DFT results

Crystal; Symmetry; Case; measured; Theory; Cell volume per atom [Å³/atom]
MoAl₃; #194; -; MoAl3 (Cm): volume = 15.11 Å³/atom (diffraction); DFT-HSE06; 14.9
MgWO₄; #14; -; MgWO4 (P2/c): volume = 10.98 Å³/atom (diffraction); r²SCANh+SOC; 26.7
CuAgGaBO₄; #82; -; -; MS1; 10.5
Hf₂AlSi₂; #71; +0.8% biaxial strain in the (010) plane; -; DFT-PBEsol; 16.5
AlBN2; R3m; -; -; PET-OMat-S (machine-learned potential); 8.3
stannite Cu₂ZnGeTe₄; -; -; -; MACE-MPA-0 (machine-learned potential); 28.4
wurtzite CdSe; -; -1.5% uniaxial strain along [11-20]; unstrained CdSe (P63mc): volume = 28.05 Å³/atom (diffraction); optB86b-vdW; 29.0
CdZn2Se3; P3m1; -; -; DFT-r2SCAN; 24.7
Ga₃AlPN₃; #6; -; -; DFT-PBEsol; 13.0
LaPtPdIn; #160; -; -; DFT-PBEsol; 21.6
MoCu₅; #65; -; -; HSEsol; 12.1
TiAuB; #63; -; -; DFT-r2SCAN; 12.6
NaAg₂InCl₆; #146; -4.5% biaxial strain in the (0001) plane; -; MACE-MPA-0 (machine-learned potential); 24.8
Hf3TiC4; Cmmm; -; -; DFT-HSE06; 11.9
Sc₂RuIn; #123; at 6 GPa; Sc2RuIn (P4/mmm) at ambient pressure: volume = 19.23 Å³/atom (293 K, diffraction); LDA+SOC; 17.4
In₄NAs₃; #25; -; -; DFT-PBEsol; 24.4
Ga₂Ge₂O₇; #12; -; -; r²SCAN+D3(BJ); 11.2
AgNiIn₃; #156; -; -; DFT (LDA); 18.7
ordered Mg₀.₅Zn₀.₅Se₀.₅S₀.₅; #1; -1.2% biaxial strain in the (001) plane; -; PET-MAD-S 1.6 (machine-learned potential); 22.0
Ba₂VO₄; #139; -; -; DFT-HSE06; 15.0
Nb4Co4Ga2BiSb; I-4; -; -; r²SCAN+rVV10; 16.5
ordered SrS₀.₂₅Se₀.₇₅; #123; -; -; DFT-r2SCAN; 30.1
CdHgZnS₃; #44; -; -; DFT-r2SCAN; 23.5
CdZn₂In₂O₆; #160; -; -; DFT-PBEsol; 13.4
ordered Si₀.₇₅Ge₀.₂₅O₂; #148; -; -; rev-vdW-DF2; 7.8
cubic spinel Ge₃N₄; -; -2% uniaxial strain along [001]; -; DFT-PBEsol; 9.9
CuAlSn₂O₆; #146; at 4 GPa; -; DFT-r2SCAN; 10.6
ordered HgS₀.₂₅Se₀.₅Te₀.₂₅; #25; -; -; Stillinger-Weber (force field); 28.6
Nb₉Fe₂Ru; #12; +1% biaxial strain in the (001) plane; -; SevenNet-0 (machine-learned potential); 16.9
Mo₂TiSi₃; #38; -; -; MACE-MPA-0 (machine-learned potential); 14.1
In4Sn; C2/m; -1.5% biaxial strain in the (001) plane; -; PET-OMat-S (machine-learned potential); 27.3
V₄PdPt; #10; -; -; DFT-r2SCAN; 13.8